compound & space group & case & lab value & method & remark & result \\
\hline
ZnPb2Sn2Te5 & Imm2 & - & - & SevenNet-l3i5 (machine-learned potential) & - & minimum optical phonon frequency ω$_{min}$ at the Γ point (imaginary modes negative) -91.20 cm^-1 \\
ordered Cs$_{0.5}$Rb$_{0.5}$VN$_2$ & F$\bar{4}$3m & - & - & r2SCAN & - & calculated E$_g$ (direct) 0.797 eV \\
Ru$_3$As$_2$ & P$\bar{3}$m1 & - & - & r2SCAN & without LO-TO splitting & highest-frequency Γ mode without LO–TO splitting 298 cm^-1 \\
Ni3Sn & I4/mmm & - & Ni3Sn (Fm-3m): volume = 13.37 Å³/atom (diffraction) & WC & - & V/N 12.7 Å³ per atom \\
In$_2$GaP$_2$Bi & Cm & - & - & HSE06 & - & density of states within about 0.2 eV of the Fermi energy 0.016 states/eV per atom \\
HgZn4S5 & I-4 & +1.6% biaxial strain in the (001) plane, other dimensions held & - & PBEsol & - & minimum optical phonon frequency ω$_{min}$ at the Γ point (imaginary modes negative) 56.28 cm^-1 \\
Ti$_3$C$_2$N & P$\bar{3}$m1 & +2.4% uniaxial strain along [1-100] & - & LDA & - & density of states within about 0.2 eV of the Fermi energy 0.244 states/eV per atom \\
Hf$_2$AlC & R$\bar{3}$m & on the lattice of Hf2GaC & - & r²SCAN+rVV10 & - & density of states within about 0.2 eV of the Fermi energy 0.256 states/eV per atom; ⟨v$_F$⟩ 6.600 10⁵ m/s \\
HfSn2GeO8 & Imm2 & - & - & r2SCAN & without LO-TO splitting & highest-frequency Γ mode without LO–TO splitting 806 cm^-1 \\
AlSiCN & P3m1 & - & - & HSE06+BSE & - & n(589 nm) with excitonic effects 2.494 \\
SrZnSb & C2/m & - & - & r2SCAN & - & minimum optical phonon frequency ω$_{min}$ at the Γ point (imaginary modes negative) 72.98 cm^-1 \\
V$_3$Rh$_5$ & Amm2 & - & - & PET-MAD-S 1.6 (machine-learned potential) & - & E$_{form}$ -0.42 eV per atom \\
Y$_2$MnRe$_3$Al$_4$C$_2$ & Fmmm & on the lattice of Y2MnFe3Al4C2 & - & r2SCAN & - & average distance from each atom to its closest neighbor 2.210 Å; avg. NN distance at the Re site (2 neighbors) 1.957 Å \\
Zr$_3$IrCuNiAl$_3$ & P$\bar{6}$ & - & - & TPSS & - & V/N 16.5 Å³ per atom \\
B19 MoPt & - & +1% uniaxial strain along [001], other dimensions held & - & PET-MAD-S 1.6 (machine-learned potential) & - & E$_{strained}$ − E$_{unstrained}$ 2.121 meV per atom; uniaxial tensile stress (negative in compression) 4.444 GPa \\
BeZn$_3$STe$_3$ & R3m & - & - & PBEsol & without LO-TO splitting & highest-frequency Γ mode without LO–TO splitting 443 cm^-1 \\